PdTe2 (space group P-3m1), -1.5% uniaxial strain along [11-20] / PET-MAD-S 1.6 (machine-learned potential) / atomic volume 25 Å3/atom; vs observed: unstrained PdTe2 (P-3m1): volume 23.90 Å³/atom (113 K, diffraction)
CuScS<sub>2</sub> (space group No. 156) / rev-vdW-DF2 / atomic volume 18 Å3/atom; vs observed: volume 18.40 Å³/atom (diffraction)